DFT results

Q: What does SCAN+rVV10 give for BeAg2SnTe3Se (space group P1) (remark: doubtful: it includes the strain energy of another functional's geometry)?
A: The formation energy is -0.2 eV per atom.

Q: What does r2SCAN meta-GGA give for HfZr2CN2 (space group Immm)?
A: The density of states within about 0.2 eV of the Fermi energy is 0.256 states/eV per atom, the Drude ħω_p (rms average over x, y and z) is 6.935 eV and the (ρλ)_avg over directions is 9.763 10⁻¹⁶ Ω m².

Task: estimate the MACE-MPA-0 (machine-learned potential) result for Al$_2$In$_2$N$_2$PAs (space group Pmm2, orthorhombic) (remark: doubtful: it relaxed to a cell whose proportions differ from the given one's by over 8%).
Answer: volume per atom 18 Å³/atom

Q: What does HSEsol give for W$_2$MoS$_4$Se$_2$ (space group P$\bar{6}$m2, hexagonal)?
A: The calculated energy band gap is 1.4 eV.

Q: What does DFT (PBEsol) give for ordered Sc$_{0.25}$In$_{0.25}$Ga$_{0.5}$N (space group P3m1, trigonal)?
A: The softest optical mode frequency at q = 0 (negative if unstable) is 76.21 cm-1, the average lattice thermal conductivity at 300 K is 46.01 W/m·K, the κ$_L$ perpendicular to c at 300 K is 56.85 W/m·K, the κ$_L$ along the c axis at 300 K is 24.31 W/m·K and the isotropic average of the lattice thermal conductivity tensor at 300 K in the absence of isotopic disorder is 47.73 W/m·K.

Task: estimate the HSE12s result for CaDyIr$_2$Al (space group C2, monoclinic).
Answer: density of states within about 0.4 eV of the Fermi energy 0.367 states/eV per atom, spin polarisation near the Fermi level -2.05 % and largest local magnetic moment (spin contribution) 5.081 μ_B

Task: estimate the r²SCAN+D3(BJ)-ATM result for MgSb$_2$O$_6$ (space group P$\bar{3}$1m, trigonal).
Answer: volume per atom 12 Å³/atom
In experiments on MgSb2O6 (P42/mnm), the volume is 10.97 Å³/atom (diffraction).

Q: What does HISS give for L12 HfIr$_3$?
A: The softest optical mode frequency at q = 0 (negative if unstable) is 149.0 cm-1.